* PdTe2 (space group No. 205): HSEsol calculated gap between filled and empty levels 0.023 eV
* Cs2SiF6 (space group Fm-3m), (110) surface, 9.4 Å film: DFT-PBE calculated band gap 6.81 eV
* HfZrN2 (space group No. 12): PET-OMAD-S (machine-learned potential) lowest optical phonon at the zone centre (negative if imaginary) 125.0 cm⁻¹
* GaAl2PAs2 (space group No. 119), (100) slab, 6.0 Å film: DFT-PBE surface energy 0.76 J/m²
* C15b ZrNi5, Ti_{Zr}, 1 in 4: DFT-PBE largest spin moment on one atom 0.234 μB
* Al4SbAs3 (space group No. 215): DFT-PBEsol density 3.860 g/cm³, mean distance to the nearest neighbour 2.499 Å, lattice constant a 5.804 Å, mean distance from Sb to its 4 nearest neighbours 2.606 Å, mean distance from As to its 4 nearest neighbours 2.484 Å
* CdZnS2 (space group No. 115), neutral O_{i}, 32-atom cell, from the pure elements: MACE-MPA-0 (machine-learned potential) formation energy -0.24 eV
* LaNi2Ge2 (space group I4/mmm), (100) surface, 8.3 Å film: DFT-PBEsol surface energy 1.41 J/m²
* TiSi2, (001) film, about 7 Å thick, with Al for the outermost Si: DFT-PBEsol density of states within about 0.2 eV of the Fermi level 0.829 states/eV per atom
* Nb3VN4 (space group No. 187), (11-20) slab, 4.4 Å film: MACE-MPA-0 (machine-learned potential) surface energy 2.20 J/m²
* Al3Ga2N5 (space group No. 166), Si_{Ga}, 16.7% Si: DFT-PBEsol calculated widest gap near the Fermi level 2.176 eV, calculated gap between filled and empty levels 0.000 eV [experiment: Al0.6Ga0.4N (alloy, wurtzite, P63mc): band gap = 4.72 eV (film, 295 K, optical transmission)]
* MgZnO2 (space group No. 156), (11-20) slab, 4.9 Å film: HSE06@PBE electron affinity 3.27 eV
* CrOBr, sheet: DFT (LDA) net magnetic moment 1.00 μB per atom
* MgCdTe2 (space group No. 122), (110) slab, 4.6 Å film: PBE0@PBE ionization potential 6.50 eV
* TiVO4 (space group P21/m): DFT-PBE calculated band gap 0.24 eV
* CuAlCr4S8 (space group No. 216), neutral C_{i}, 28-atom cell: DFT-PBE net spin moment of the cell 22 μB, largest spin moment on one atom 2.899 μB